ordered In0.8Al0.2P0.8Sb0.2 (space group Imm2, #44), +1.5% isotropic strain within the (001) plane by PET-MAD-S 1.6 (machine-learned potential) -> V/N 27 A^3/atom
K3TaSe3Te (space group Cmc21, #36) by PET-OMat-S (machine-learned potential) -> V/N 36 A^3/atom
Ir2InB (space group Cmcm, #63), uniaxial [010] strain of -0.5% by PET-OMat-S (machine-learned potential) -> V/N 14 A^3/atom
CdS (space group P3m1) by DFT-r2SCAN -> V/N 25 A^3/atom [measured: CdS (F-43m): volume = 24.81 Å³/atom (diffraction)]